We ran r2SCAN on Sr5Cd3 [I4/mcm] and found that its density is 4.08 g/cm³ and its cohesive energy is 1.78 eV/atom.
When TlOH [R-3m] is calculated with rev-vdW-DF2, the density is 6.82 g/cm³ and the energy above competing phases is 36 meV/atom. Experimentally, TlOH (phase not stated) has a density of 7.44 g/cm³ (298 K).
We ran r2SCAN on YMgTl [P-62m] and found that its density is 6.94 g/cm³, its energy above competing phases is -125 meV/atom, its cohesive energy is 3.09 eV/atom and its states at Fermi level is 0.10 per eV per atom.
We ran r2SCAN+rVV10 on Li2SrCl4 [I-42m] and found that its volume is 22 Å³/atom.
When LiBaI3 [Cmcm] is calculated with r2SCAN, the formation energy is -1.8 eV/atom.
When MoCl3·H2O [P-1] is calculated with PBE, the largest atomic moment is 1.76 μB and the magnetisation is 0.23 T.
We ran r2SCAN on SrLuNi8B2 [P6/mmm] and found that its bulk modulus is 155 GPa.
When KBaHgBi [F-43m] is calculated with HSE06 with spin-orbit coupling, the valley splitting of the valence edge in HSE06 is 0.000 meV and the excess of the least direct gap over the band gap with spin-orbit coupling in HSE06 is 0.00 eV.
When Cs2AgFeF6 [Fm-3m] is calculated with HSE06, the computed least direct gap is 4.12 eV and the density is 5.05 g/cm³.
When MgMn(CO3)2 [R-3] is calculated with r2SCAN+U, the magnetic moment is 0.0 μB/atom.
When La2FeVO6 [P2_1/c] is calculated with r2SCAN+U, the volume is 12 Å³/atom.
We ran PBE on KPF6 [R-3m] and found that its volume is 15 Å³/atom. Experimentally, KPF6 (Pa-3) has a volume of 14.32 Å³/atom (diffraction).